First-principles data

We ran PBEsol on Zr2Si (dizirconium silicide) (space group I4/mcm) and found that its volume is 18.9 Å³ per atom. In the lab, Zr2Si (I4/mcm) shows a volume of 19.29 Å³/atom (diffraction).
We ran HSE06 on CdAl4As2P2S (space group Pm) (-0.75% (001) biaxial strain) and found that its calculated band gap is 2.10 eV.
When cubic Laves phase PuPt2 is calculated with optB88-vdW+SOC, the density of states within about 0.2 eV of the Fermi level is 2.273 states/eV per atom, the largest spin moment on one atom is 4.696 μB and the largest orbital moment on one atom, in size is 2.552 μB.
We ran HSE06 on ordered SrZr0.5Hf0.5O3 (space group P21/c) and found that its calculated band gap is 5.51 eV.
We ran PET-OMat-S (machine-learned potential) on PbMgSe2 (space group P4/mmm) (P-1 configuration, 67% heteroatomic pairs) and found that its volume is 26.2 Å³ per atom.
We ran rMS-RPBEl on Sn3Zn2SeTe4 (space group R3m) (remark: doubtful: it includes the strain energy of another functional's geometry) and found that its formation energy is -0.21 eV per atom.
We ran HSE06+D3(BJ) on BiSbP2Te6 (space group Cm) (-1.5% biaxial strain in the (100) plane) and found that its calculated smallest direct gap is 0.600 eV.
We ran HSE06+D3(BJ) on C2Cl4N3P (space group Cmcm) and found that its calculated band gap is 4.87 eV.
We ran PET-OMat-S (machine-learned potential) on ordered AlP0.5As0.5 (space group P-3m1) and found that its formation energy is -0.27 eV per atom.
When PbGe3C (space group Imm2) is calculated with r²SCAN, the calculated band gap is 0.00 eV.
We ran HSE06+D3(BJ) on CFN (space group I4mm) and found that its calculated band gap is 7.60 eV.
We ran r²SCAN on HfAuF6 (space group Fm-3m) and found that its formation energy is -2.79 eV per atom.
When Co3Ni (space group I4/mmm) (external pressure of 2 GPa) is calculated with PBEsol, the calculated band gap is 0.00 eV.
We ran PBEsol on V4TiSSe9 (space group P3m1) and found that its density of states within about 0.4 eV of the Fermi level is 0.643 states/eV per atom, its spin polarisation near the Fermi level is 31.54 % and its largest spin moment on one atom is 1.125 μB.
When AlB2N2Sb (space group P3m1) (fixed AlB2N2As cell) is calculated with BLYP, the density of states within about 0.2 eV of the Fermi level is 0.158 states/eV per atom.
We ran rev-vdW-DF2 on Sn3S3Se2Te (space group P3m1) (remark: doubtful: the average over energy may be far from the value at the Fermi level itself, and can even change the other way) and found that its density of states within about 0.2 eV of the Fermi level is 0.193 states/eV per atom.